Calculated properties

trigonal Si2GeC [#156] / rev-vdW-DF2 / DOS within ~0.4 eV of EF: 0.214 states/eV per atom
trigonal Sn2GeSeTe2 [#156] / GGA-PBE / formation enthalpy: -0.26 eV atom⁻¹
monoclinic Zr2GeSi3N8 [#6] / GGA-PBE / mean bond length at the Ge site for 4-fold coordination: 1.857 Å / mean bond length at the Zr site for 4-fold coordination: 2.068 Å
(001)-oriented orthorhombic HfZr2N3 surface [#71], film 14.4 angstroms in thickness / GGA-PBE / electron work function: 2.77 eV
(11-20)-oriented rhombohedral sodium niobium oxide surface [#161], film 8.2 angstroms in thickness / PBE0@PBE / E_vac − E_CBM: 3.27 eV
SiGe2N4 [P21/m] / PBE0@PBE / theoretical smallest valence-to-conduction band gap at the same k-point: 5.243 eV
rhombohedral gallium(III) phosphide [#166] / PET-OMat-S (machine-learned potential) / atomic volume: 21.1 Å3/atom; vs observed: GaP (F-43m): volume 20.24 Å³/atom (diffraction)
tetragonal stannic oxide [#87], neutral Li interstitial defect (Li_i), cell size N_atoms = 36 / GGA-PBEsol / maximum host-atom displacement: 0.120 Å